Computed values

| formula | symmetry | system | expt. | functional | atomic volume [Å³ per atom] |
|---|---|---|---|---|---|
| Be5Zr | P6/mmm | - | - | r²SCAN | 10.4 |
| RhAgCu4 | F-43m | - | - | HISS | 13.1 |
| LiCN | Pmmn | - | LiCN (Pnma): volume = 17.69 Å³/atom (diffraction) | vdW-DF-cx | 11.8 |
| Sc2HfAlC | P4/mmm | - | - | MS1 | 18.1 |
| TaRuCoMg | F-43m | - | - | LDA | 13.7 |
| LaLu2In | P4/mmm | - | - | MACE-MPA-0 (machine-learned potential) | 29.5 |
| MoCo5 | P-62m | - | - | PBEsol | 10.9 |
| KYIn2I6 | R3 | - | - | PET-OMAD-S (machine-learned potential) | 44.2 |
| CoMo3 | Immm | +1% uniaxial strain along [001] | - | SevenNet-l3i5 (machine-learned potential) | 14.7 |
| CsTiO6Cl | P312 | -2.4% biaxial strain in the (0001) plane | - | PBEsol | 14.7 |
| MgMoO4 | P21/c | - | MgMoO4 (C2/m): volume = 13.23 Å³/atom (293 K, diffraction) | r²SCANh+SOC | 26.5 |
| Ta5W | Cmmm | - | - | rev-vdW-DF2 | 17.6 |
| Cs2KCl3 | P-3m1 | - | - | LDA | 34.7 |
| CuTe2S | Cm | - | - | PBEsol | 22.7 |
| SnGe2C | Pmm2 | - | - | PBEsol | 18.9 |
| RbSr2TlI6 | R3 | - | - | HSE06 | 49.9 |
| Cs2Cu2Cl2IBr | Amm2 | - | - | AM05 | 32.1 |
| Ti3W2Ru | P4/mmm | - | - | HSE06 | 15.3 |
| BaPdGe3 | I4mm | -1% uniaxial strain along [110] | - | LDA | 20.6 |
| wurtzite CdSe | P63mc | +1.5% uniaxial strain along [11-20] | unstrained CdSe (P63mc): volume = 28.05 Å³/atom (diffraction) | MS-B86bl | 29.7 |
| Al2B2AsP3 | Pm | - | - | LDA | 15.9 |
| Pb2LaS3 | P-3m1 | - | - | LDA | 25.5 |
| MgCdHgS3 | Imm2 | - | - | r²SCAN | 24.6 |
| Cu4Sn | I4/m | -0.8% biaxial strain in the (001) plane | - | optB88-vdW | 13.9 |
| ZrTe2 | R-3m | - | - | rVV10 | 32.4 |
| Mg2GaPN4 | Pmn21 | +0.8% biaxial strain in the (001) plane | - | r²SCAN+D3(BJ) | 11.0 |
| SrAg2SnGe | Imm2 | - | - | r²SCAN | 23.3 |
| AlGa3P2Sb2 | Pm | - | - | PBEsol | 24.1 |
| MgBe2Zn2Se5 | R3m | - | - | PBEsol+D3(BJ) | 20.2 |
| MgCdPb2As4 | I-4 | - | - | r²SCAN | 29.6 |
| Pt5S3Se5Te2 | P3m1 | at 2 GPa | - | HSE06+D3(BJ) | 18.6 |
| Bi2O2Se | I4/mmm | at 2.5 GPa | Bi2O2Se (I4/mmm) at ambient pressure: volume = 18.49 Å³/atom (diffraction) | r²SCAN | 18.2 |